{"formula": "lautite (CuAsS)", "xc": "DFT-PBEsol", "atomic volume [Å³ per atom]": 19.0, "measured": "volume = 19.35 Å³/atom (298 K, diffraction)"}